Computed values

When V5Ge3 (I4/mcm) is calculated with revPBE, the magnetic moment per atom is 0.00 μB/atom. When FeAl (Pm-3m) is calculated with revPBE+D3, the magnetic moment per atom is 0.34 μB/atom. We ran DFT-r2SCAN on cubic yttrium oxide (Ia-3, no. 206) and found that its cell volume per atom is 14.9 A^3/atom. In the lab, it shows a volume of 14.90 Å³/atom (295 K, diffraction). When ZrSnS3 (Pnma) is calculated with revPBE (remark: it relaxed far from the starting structure), the cell volume per atom is 36.7 A^3/atom. Experiment gives it a volume of 23.63 Å³/atom (295 K, diffraction). We ran B3LYP on Tl2Cu2SnS4 (Ibam, no. 72) and found that its cell length a is 5.597 Å, its lattice constant b is 11.688 Å and its lattice parameter c is 13.954 Å. Experiment gives it a = 5.379, b = 11.268, c = 13.413 Å (175 K, diffraction, on the paper's own axes). We ran HSEsol on TlAsSe2 (P2_1/c, no. 14) and found that its enthalpy of formation is -0.25 eV/atom. When rhenium tetraboride (ReB4) (P6_3/mmc, no. 194) is calculated with DFT-r2SCAN, the orientation-averaged shear modulus G is 241 GPa, the polycrystalline Young's modulus E is 579 GPa, the Poisson's ratio (polycrystalline average) is 0.200, the c11 is 600 GPa, the c12 is 123 GPa and the c13 is 120 GPa. When Mg7Si4O14(OH)2 (C2) is calculated with B3LYP, the orientation-averaged shear modulus G is 89.6 GPa, the polycrystalline Young's modulus E is 220 GPa and the Poisson's ratio (polycrystalline average) is 0.230. When rock-salt rubidium chloride is calculated with BEEF-vdW, the orientation-averaged shear modulus G is 7.65 GPa, the polycrystalline Young's modulus E is 19.4 GPa, the Poisson's ratio (polycrystalline average) is 0.270, the c11 is 32.6 GPa, the c12 is 4.8 GPa and the c13 is 4.8 GPa. In the lab, it shows a shear modulus of 7.61 GPa (rock salt, 298 K, Hill average from single-crystal stiffnesses, ultrasonic pulse), a Young's modulus of 21 GPa (cubic, polycrystal, 293 K), a Poisson's ratio of 0.299 (rock salt, 298 K, Hill average from single-crystal stiffnesses, ultrasonic pulse), a C11 of 36.53 GPa (300 K) and a C12 of 6.3 GPa (rocksalt). When rhombohedral antimony is calculated with r²SCAN0, the orientation-averaged shear modulus G is 24.7 GPa, the polycrystalline Young's modulus E is 59.7 GPa, the Poisson's ratio (polycrystalline average) is 0.211, the c11 is 104 GPa, the c12 is 33.2 GPa and the c13 is 21.0 GPa. In the lab, it shows a shear modulus of 19.6 GPa (A7), a Young's modulus of 78 GPa (rhombohedral), a Poisson's ratio of 0.251, a C11 of 101.3 GPa (single crystal, 295 K), a C12 of 32.2 GPa (α-As type) and a C13 of 26.13 GPa (single crystal, 298 K). We ran HSE06 with spin-orbit coupling on orthorhombic zinc monoantimonide (Pbca, no. 61) (structure from r2SCAN relaxation) and found that its calculated electronic band gap is 0.56 eV. In experiments on ZnSb (Pbca), the band gap is 0.56 eV (298 K, from conductivity slope or optical absorption edge, not stated which). We ran rev-vdW-DF2 on alpha-NiS (P63/mmc) and found that its c33 is 217 GPa, its c44 is 9.1 GPa and its c66 is 19.1 GPa. When kagome-staircase nickel orthovanadate is calculated with DFT (LDA), the spin magnetic moment of Ni is 1.33 μB. Measurements on Ni3V2O8 (Cmce) find an ordered moment of 2.28 μB (single crystal, for Ni, 0.1 K, single-crystal neutron diffraction). When Sc5Pb3 (P63/mcm) is calculated with r²SCAN, corrected for spin-orbit coupling, the enthalpy of formation is -0.61 eV/atom. In experiments on it, the formation enthalpy is -490.4 kJ/mol (high-temperature direct synthesis calorimetry). We ran PBE0 on Ruddlesden-Popper Sr2TiO4 (I4/mmm) and found that its high-frequency dielectric constant is 4.18. In the lab, it shows an electronic permittivity of 4.5 (powder, infrared reflectivity fit). When TmFeO3 (Pnma) is calculated with PBE+D3 (remark: in its own antiferromagnetic order; 4f moments left out), the magnetic moment per atom is 0.00 μB/atom.